grossite (CaAl4O7) / optB88-vdW / ΔHf -3.35 eV per atom; vs observed: formation enthalpy = -4007 kJ/mol (298 K, alkali borate solution calorimetry at 1063 K)